Computed values

Compound; Space group; System; experiment; Theory; Average volume per atom [A^3/atom]
Al₂InBP₄; R3m; -; -; PET-OMat-S (machine-learned potential); 19.8
MgAgBr₃ (magnesium silver bromide); R3̄; -; -; PBEsol; 26.5
Cu₃AsS₂Se₂; C2; -; -; r2SCAN+D3(BJ)-ATM; 19.4
BaAg₂SnTe₄ (barium silver tin telluride); I222; -; -; r2SCAN+D3(BJ); 33.7
Er-Pd-Bi compound ErPdBi; F4̄3m; -; -; LDA+U; 23.2
ordered CaS₀.₅Te₀.₅; P4/mmm; -; -; PBEsol+D3(BJ); 26.0
CaAg₂Te₂ (calcium silver telluride); P3̄m1; -; -; PET-OMAD-S+D3(BJ) (machine-learned potential); 25.0
SO2; Aea2; at 3 GPa; SO2 (Aea2) at ambient pressure: volume = 18.45 Å³/atom (143 K, diffraction); LDA; 13.2
TiNiGe (titanium nickel germanide); P6̄2m; -; -; r2SCAN; 13.7
ordered As₂Se₀.₅S₀.₅; P1̄; -; -; r2SCAN+rVV10; 25.8
HgSe (mercury selenide); C2/m; -; HgSe (F-43m): volume = 28.07 Å³/atom (diffraction); LDA; 22.8
In₂SiO; R3̄m; -; -; PBEsol; 18.8